First-principles data

ordered HfPtS3.5Se0.5 (P1, no. 1) | optB88-vdW | calculated largest gap near E_F 0.515 eV | calculated ε(lowest unoccupied) − ε(highest occupied) 0.515 eV
InMn2LiTe4 (I-42m, no. 121), neutral Vac_Mn, 32-atom supercell | HSEsol | calculated largest gap near E_F 1.286 eV | total spin magnetic moment of the cell 3 Bohr magnetons | largest atomic spin magnetic moment 4.434 Bohr magnetons
ordered WS1.5Se0.5 (P-3m1, no. 164), As_S (site 2 of 3), 16.7% As doping | GFN1-xTB (tight binding) | calculated largest gap near E_F 0.444 eV | calculated ε(lowest unoccupied) − ε(highest occupied) 0.000 eV
MgZnSiO4 (I212121), In substituting for Zn, 1 in 4 | mBJ | calculated largest gap near E_F 3.735 eV | calculated ε(lowest unoccupied) − ε(highest occupied) 0.384 eV
ordered Sn0.2Si0.8C (I-4, no. 82), neutral Vac_Si, 30-atom supercell | DFT-PBEsol | calculated largest gap near E_F 0.555 eV | calculated ε(lowest unoccupied) − ε(highest occupied) 0.028 eV
ordered Hg0.5Zn0.5S (Cm, no. 8), Al_Hg (site 2 of 3), 16.7% Al doping | DFT-PBEsol | calculated largest gap near E_F 0.875 eV | calculated ε(lowest unoccupied) − ε(highest occupied) 0.000 eV
GeSi5 (P-3m1), neutral Ge-on-Si antisite (site 1 of 5), 48-atom cell | DFT-PBE (remark: doubtful) | calculated largest gap near E_F 0.596 eV | calculated ε(lowest unoccupied) − ε(highest occupied) 0.596 eV
ordered Bi2S1.5Se1.5 (Pm, no. 6), Pb_Bi (site 7 of 8), sublattice concentration 1/16 | optB86b-vdW | calculated largest gap near E_F 1.182 eV | calculated ε(lowest unoccupied) − ε(highest occupied) 0.000 eV
CdZnSSe (P3m1) | DFT-PBE | calculated largest gap near E_F 0.703 eV | calculated ε(lowest unoccupied) − ε(highest occupied) 0.703 eV [measured: Cd0.5Zn0.5S0.5Se0.5 (wurtzite, P63mc): band gap = 2.45 eV (film, 300 K, optical transmission)]
MoIn2O6 (P-31m, no. 162), neutral Vac_O, 27-atom supercell | HSE06@PBE | calculated largest gap near E_F 2.335 eV | calculated ε(lowest unoccupied) − ε(highest occupied) 2.335 eV
PbGe3O8 (Immm, no. 71), neutral Vac_O (site 1 of 3), 24-atom supercell | HSE06@PBE | calculated largest gap near E_F 1.960 eV | calculated ε(lowest unoccupied) − ε(highest occupied) 1.960 eV
inverse spinel SnMg2O4 (Imma, no. 74), Ga_Sn, sublattice concentration 1/4 | HSE03 | calculated largest gap near E_F 3.519 eV | calculated ε(lowest unoccupied) − ε(highest occupied) 0.000 eV | total spin magnetic moment of the cell 1 Bohr magnetons | largest atomic spin magnetic moment 0.302 Bohr magnetons
ordered Cd0.5Zn0.5S0.75Se0.25 (P3m1, no. 156), Li_Zn (site 1 of 2), sublattice concentration 1/8 | DFT-PBEsol | calculated largest gap near E_F 1.170 eV | calculated ε(lowest unoccupied) − ε(highest occupied) 0.000 eV
ordered Al0.5Ga0.5N (P-4m2, no. 115), neutral Vac_N (next to 2 Al and 2 Ga), 32-atom supercell | DFT-PBEsol | calculated largest gap near E_F 2.039 eV | calculated ε(lowest unoccupied) − ε(highest occupied) 0.000 eV
LiGaSe2 (I-42d), Mg substituting for Li, 1 in 8 | DFT-PBEsol | calculated largest gap near E_F 1.879 eV | calculated ε(lowest unoccupied) − ε(highest occupied) 0.000 eV [measured: undoped LiGaSe2 (I-42d): band gap = 3.4 eV (powder, optical band gap)]
Al3As2Sb (I-4m2), neutral Al vacancy (next to 4 As), 54-atom cell | PBE+D3(BJ) (remark: doubtful: the moment doesn't fit the electron count, so bands are partly filled on this k-mesh) | calculated largest gap near E_F 0.896 eV | calculated ε(lowest unoccupied) − ε(highest occupied) 0.000 eV
ordered InSe0.75S0.25, Cd_In (site 4 of 4) in a sheet, 6.25% Cd doping | HSE06@PBE | calculated largest gap near E_F 1.498 eV | calculated ε(lowest unoccupied) − ε(highest occupied) 0.676 eV | total spin magnetic moment of the cell 1 Bohr magnetons | largest atomic spin magnetic moment 0.088 Bohr magnetons
AlInS3 (R3c, no. 161), Br_S, sublattice concentration 1/18 | DFT (LDA) | calculated largest gap near E_F 1.037 eV | calculated ε(lowest unoccupied) − ε(highest occupied) 0.000 eV
ordered AlP0.2As0.6Sb0.2 (R3m, no. 160), neutral Sb_As (site 2 of 3), 70-atom supercell | HSE06+D3(BJ)-ATM | calculated largest gap near E_F 1.203 eV | calculated ε(lowest unoccupied) − ε(highest occupied) 1.203 eV
ordered W0.5Mo0.5S1.5Se0.5 (P3m1, no. 156), neutral Vac_S (site 3 of 6), 36-atom supercell | HSE06@PBE (remark: doubtful) | calculated largest gap near E_F 0.633 eV
AlAuAsBr (Cc, no. 9), Si_Al, sublattice concentration 1/8 | HSE03 (remark: doubtful) | calculated largest gap near E_F 0.861 eV
CsSbP2O8 (P-3, no. 147) | PBE0@PBE | calculated largest gap near E_F 6.107 eV | calculated ε(lowest unoccupied) − ε(highest occupied) 6.107 eV
Ta2ScYO8 (P2, no. 3), neutral Sc_i, 24-atom supercell | DFT-PBEsol | calculated largest gap near E_F 3.157 eV | calculated ε(lowest unoccupied) − ε(highest occupied) 0.000 eV
Si5GeN8 (I-4), In substituting for Si (site 2 of 2), 10% In | PBE+D3(BJ) | calculated largest gap near E_F 2.873 eV | calculated ε(lowest unoccupied) − ε(highest occupied) 0.000 eV
ScZnInO4 (Imma) | DFT-HSE06 | calculated largest gap near E_F 3.830 eV | calculated ε(lowest unoccupied) − ε(highest occupied) 3.830 eV
BN, Al_B in a sheet, sublattice concentration 1/16 | HSE06@PBE | calculated largest gap near E_F 4.976 eV | calculated ε(lowest unoccupied) − ε(highest occupied) 4.976 eV
Al3PAs2 (I-4m2, no. 119), S_P, sublattice concentration 1/5 | DFT-PBE | calculated largest gap near E_F 1.482 eV | calculated ε(lowest unoccupied) − ε(highest occupied) 0.000 eV
ScAlN2 (R-3m), under +2% of biaxial strain in the (0001) plane ({111} on the underlying cubic axes) | DFT (LDA) | calculated largest gap near E_F 0.350 eV | calculated ε(lowest unoccupied) − ε(highest occupied) 0.350 eV
Hg3S2Te (C2, no. 5), As_S, sublattice concentration 1/8 | PBE+D3(BJ) | calculated largest gap near E_F 0.465 eV | calculated ε(lowest unoccupied) − ε(highest occupied) 0.000 eV
ordered Cd0.5Zn0.5O (P3m1, no. 156) | HSE06+D3(BJ) | calculated largest gap near E_F 1.240 eV | calculated ε(lowest unoccupied) − ε(highest occupied) 1.240 eV
ordered Ge0.5Si0.5O2 (P21, no. 4), neutral Vac_O (site 4 of 4), 24-atom supercell | DFT-PBE | calculated largest gap near E_F 3.831 eV | calculated ε(lowest unoccupied) − ε(highest occupied) 3.831 eV
SiSe2 (Ibam, no. 72), neutral Se_Si, 36-atom supercell | BLYP+D3(BJ) | calculated largest gap near E_F 1.292 eV | calculated ε(lowest unoccupied) − ε(highest occupied) 1.292 eV [measured: undoped SiSe2 (phase not stated): band gap = 2.4 eV]